DFT results

| Formula | Space group | System | Method | Remark | Volume [Å³/atom] | expt. |
|---|---|---|---|---|---|---|
| monoclinic GaAl3N3P | Cm | - | r2SCAN | - | 12.9 | - |
| trigonal Ni2HfAs2 | P-3m1 | - | r2SCAN | - | 15.8 | - |
| Be3MgS2Se2 | R3m | - | PBEsol | - | 17.4 | - |
| Ge4SF6 | R3 | at 3 GPa | LDA | - | 14.3 | - |
| monoclinic GeClBr | C2/m | at a pressure of 4 GPa | r2SCAN+rVV10 | - | 24.4 | - |
| TiWS2Te2 | P-6m2 | -1% uniaxial strain along [11-20] | optB88-vdW | - | 22.5 | - |
| Ti2SiGe | P2/m | - | vdW-DF2 | - | 16.9 | - |
| MoPt2-type VPt2 | - | (010)-plane biaxial strain: -0.75% | MEAM (force field) | - | 14.3 | unstrained VPt2 (Immm): volume 14.39 Å³/atom (diffraction) |
| 3R-InSe | - | - | rev-vdW-DF2 | - | 29.9 | - |
| cubic Ar | Pm-3n | at a pressure of 3 GPa | LDA | - | 24.9 | - |
| Ca4TaSbN6 | C2 | - | HSE06 | - | 15.6 | - |
| orthorhombic La2Fe2MnRhSi4 | C222 | - | PET-OMat-S (machine-learned potential) | - | 16.8 | - |
| hexagonal IrSi2 | P-62m | - | PBEsol | - | 13.6 | - |
| Co3Al2Ge2 | Immm | - | r2SCAN | - | 12.7 | - |
| tetragonal AlBAs2 | P-4m2 | - | PET-MAD-S 1.6 (machine-learned potential) | - | 18.0 | - |
| tetragonal TiSnO4 | I-4m2 | 1/1 superlattice | rigid-ion Morse (force field) | - | 12.3 | - |
| monoclinic InAsS | P2_1/m | - | vdW-DF2 | doubtful: it relaxed to a cell whose proportions differ from the given one's by over 8% | 27.2 | - |
| BeMgZn2S4 | P-42m | -1.5% biaxial strain in the (100) plane | MS1 | - | 18.8 | - |
| monoclinic As2Se3 | C2/m | +3% axial strain in the [100] direction | PET-OMat-S+D3(BJ) (machine-learned potential) | - | 23.7 | unstrained As2Se3 (C2/m): volume 23.13 Å³/atom (diffraction) |
| infinite-layer BaCuO2 | - | - | PBEsol | - | 14.7 | - |
| tetragonal ordered Zr4Al0.5In0.5 | P4/m | - | PBEsol | - | 21.4 | - |
| CaLaAuCu | F-43m | - | SCAN | - | 23.9 | - |
| orthorhombic SiSe2 | Ibam | at 1 GPa | r2SCAN+D3(BJ) | - | 26.2 | SiSe2 (Ibam) at ambient pressure: volume 28.25 Å³/atom (diffraction) |
| ScRhCu2 | P4/mmm | - | r2SCAN | - | 13.9 | - |